1. S1 Ta1 in P-6m2: r²SCAN B0 209 GPa
2. Hg1 Ru1 Zr2 in P4/mmm: HSE B0 146 GPa
3. S1 Sr2 Te1 in P4/mmm: GGA-PBEsol (remark: without LO-TO splitting) highest phonon wavenumber at q = 0 (without LO–TO splitting) 171 1/cm
4. open-framework Si (Si24), (010) plane strained biaxially by +1%, remaining dimensions unchanged: SevenNet-0 (machine-learned potential) E_strain 2.132 meV per atom, mean in-plane stress σ∥ (positive = tensile) 1.511 GPa
5. ZnTlAlSe3Te in P1, -1.5% biaxial strain in the (001) plane, other dimensions held: evGW@r²SCAN calculated smallest direct gap 1.542 eV
6. Cu2 Sc3 Zr1 in P4/mmm: r²SCAN+D3(BJ)+SOC V/N 18.8 A^3/atom
7. BeS in P42/mnm: r²SCAN lowest zone-center optical phonon frequency (negative if imaginary) 72.99 1/cm, average lattice thermal conductivity at 300 K 67.19 W/mK, phonon thermal conductivity perpendicular to the c-axis at 300 K 53.08 W/mK, lattice contribution to the c-axis thermal conductivity at 300 K 95.40 W/mK, orientation-averaged phonon thermal conductivity at 300 K for isotopically pure material 70.21 W/mK
8. Al3 As1 In1 N3 in Pm: HSE V/N 14.0 A^3/atom
9. Ca4Cu2SbAsBi2 in Cm: r²SCAN D(E) averaged from about 0.2 eV below to about 0.2 eV above EF 0.452 states/eV per atom
10. Ag1 Ba1 S2 Sc1 Se1 in Cmcm, external pressure of 1 GPa: GGA-PBEsol (remark: without LO-TO splitting) highest phonon wavenumber at q = 0 (without LO–TO splitting) 306 1/cm
11. Ir2 Nb3 Ta3 in R32: GGA-PBEsol resistivity ρ at 300 K 33.2 micro-ohm cm
12. Mg1 Po1 Te1 Zn1 in Cc: GGA-PBEsol V/N 32.1 A^3/atom
13. In3 Y1 in I4/mmm: r²SCAN lattice constant a 4.461 Å, lattice parameter c 10.07 Å, D_calc 7.183 g cm⁻³, average distance from each atom to its closest neighbor 3.155 Å
14. Cl2 H1 K1 in R-3m: PET-MAD-S 1.6 (machine-learned potential) ΔEf -1.41 eV atom⁻¹
15. Ca2 Hf1 S4 in I4/mmm: MACE-MPA-0 (machine-learned potential) V/N 24.4 A^3/atom
16. MnSc2O in R3m: SevenNet-l3i5 (machine-learned potential) (remark: doubtful: it relaxed to a cell whose proportions differ from the given one's by over 8%) elastic tensor component C44 39.12 GPa, polycrystalline Poisson's ratio ν (Hill average) 0.370, longitudinal acoustic velocity (polycrystalline average) 8.089 km/s, transverse sound velocity vt of the polycrystalline aggregate 3.673 km/s, θD from elastic constants 467.1 K
17. Ni2 Si2 Zr1 in I4/mmm: BLYP V/N 14.5 A^3/atom; vs observed: volume = 13.61 Å³/atom (diffraction)
18. Al1 Ga1 Pb1 Se4 in P4/nbm: LDA calculated smallest direct gap 1.245 eV
19. CsRb2SbF6 in R3: r²SCAN (remark: without LO-TO splitting) highest phonon wavenumber at q = 0 (without LO–TO splitting) 463 1/cm
20. Cl6 Na1 Rb1 Te1 in P312: r²SCAN V/N 33.5 A^3/atom
21. Cu1 O4 V1 Zn1 in Cmcm: GGA-PBEsol (remark: doubtful) electron effective mass m* 5.04 mₑ
22. Ge1 Mg1 Sr1 in Pnma, lattice fixed to that of SrMgSi: r²SCAN average distance from each atom to its closest neighbor 2.939 Å, mean distance between the germanium site and the 9 closest atoms 3.099 Å
23. In2 Se4 Zn1 in P-42m, (001) plane strained biaxially by +2%, remaining dimensions unchanged: r²SCAN (remark: without LO-TO splitting) highest phonon wavenumber at q = 0 (without LO–TO splitting) 204 1/cm
24. NdFe2Si2 in I4/mmm: GGA-PBEsol net magnetic moment μ 0.54 μB per atom
25. Al1 B2 Ga1 N4 in Cm: PET-MAD-S 1.6 (machine-learned potential) V/N 8.2 A^3/atom
26. Nb2VAu9 in P-3m1: r²SCAN (remark: without LO-TO splitting) highest phonon wavenumber at q = 0 (without LO–TO splitting) 174 1/cm
27. Cd2SrS3 in Immm: PET-MAD-S 1.6 (machine-learned potential) ΔEf -1.30 eV atom⁻¹
28. In5N3P2 in R-3m: r²SCAN lowest zone-center optical phonon frequency (negative if imaginary) 62.11 1/cm
29. Pb3Mg2S5 in R-3m: GGA-PBEsol hole effective mass (harmonic mean over directions) 0.262 mₑ
30. Bi2 S3 Sn2 Te2 in Cm: N12 (remark: doubtful: the cell and its end members may not have kept one structure) energy of mixing ΔE_mix (reference states: Sn₂Bi₂Te₅ and Sn₂Bi₂S₅, both in space group Cm) 33.16 meV per atom
31. TaW2Mo5 in I4/mmm: HISS V/N 15.7 A^3/atom
32. Ca4 Cs2 K1 Rb1 Sb4 in I4mm, -1.5% uniaxial strain parallel to [100]: vdW-DF-cx E_strain 0.945 meV per atom, uniaxial stress σ (positive in tension) -0.495 GPa